B11 TiAu, -3% equibiaxial strain in (110) | DFT-r2SCAN | volume: 16.2 Å³ per atom [observed: unstrained TiAu (Pm-3m): volume = 17.23 Å³/atom (diffraction)]